Calculations on La2InGe3Al4 (Amm2) with MACE-MPA-0 (machine-learned potential) (remark: without LO-TO splitting) yield an ω_max(Γ) of 309 1/cm.
Calculations on CsAlSeS (Ama2) (+1% [001] uniaxial strain) with DFT (r2SCAN) yield a strain energy of 0.121 meV/atom and a uniaxial stress (tension positive) of 0.107 GPa.
With DFT (r2SCAN), we obtain for BaGeF4 (Amm2) (remark: without LO-TO splitting) an ω_max(Γ) of 399 1/cm.
Calculations on ScZrTaO6 (P42nm) (+2.4% biaxial strain in the (001) plane) with r2SCAN+rVV10 yield a volume of 12.5 Å^3/atom.
Calculations on V2CuC (R-3m) with DFT (LDA) yield a volume of 10.9 Å^3/atom.
Measurements on AgGaS2 (I-42d) find a volume of 21.15 Å³/atom (diffraction). With DFT (PBEsol), we obtain for chalcopyrite AgGaS2 (I-42d) a volume of 21.0 Å^3/atom.
Calculations on Ga3In2As4Sb (R3m) with PET-OMat-S+D3(BJ) (machine-learned potential) yield a volume of 26.4 Å^3/atom.
Calculations on NaAgCaSnS4 (I-4) with BLYP yield a volume of 29.6 Å^3/atom.